First-principles data

When hexagonal elemental nitrogen in P63/mmc, no. 194 (uniaxial [11-20] strain of +4.5%) is calculated with DD-PBE0, the calculated smallest direct gap is 14.55 eV. As measured, N2 (Pa-3) has an optical gap of 8.5 eV (film, 6 K, VUV absorption).

When monoclinic Be2 Cd1 Se2 Te4 Zn3 in C2, no. 5 (uniaxial [100] strain of +2%) is calculated with PBEsol0, the calculated smallest direct gap is 2.647 eV.

When Sn2HfGeN4 in Cm (+2% uniaxial strain along [010]) is calculated with HSE06 hybrid DFT, the calculated smallest direct gap is 2.310 eV.

When triclinic Bi2 S6 Sb1 Sc1 in P1, no. 1 (+2.4% uniaxial deformation along [001], cell otherwise fixed) is calculated with DD-RSH-CAM, the calculated smallest direct gap is 2.629 eV.

We ran r2SCAN meta-GGA on tetragonal Cd2 Cu1 In1 S4 in I-42m, no. 121 and found that its calculated smallest direct gap is 0.602 eV.

We ran HSE06 hybrid DFT on tetragonal Al2 As2 In1 P1 in I-4m2, no. 119 (-3% uniaxial deformation along [110], cell otherwise fixed) and found that its calculated smallest direct gap is 2.064 eV.

We ran HSE03 on rhombohedral Ge1 S5 Sb2 Sn1 in R3m, no. 160 (remark: doubtful: the gap is so narrow that the bands may be crossed or inverted) and found that its calculated smallest direct gap is 0.219 eV.

We ran HISS+SOC on cubic Ca6 S6 Se2 Sn1 in Fm-3m, no. 225 and found that its calculated smallest direct gap is 2.546 eV, its directional harmonic mean hole mass ⟨1/mh*⟩⁻¹ is 0.554 m₀, its Hill shear modulus is 34.41 GPa, its isotropic Young's modulus in the Voigt–Reuss–Hill (VRH) scheme is 84.59 GPa, its elastic tensor component C11 is 110.2 GPa and its elastic tensor component C12 is 22.91 GPa.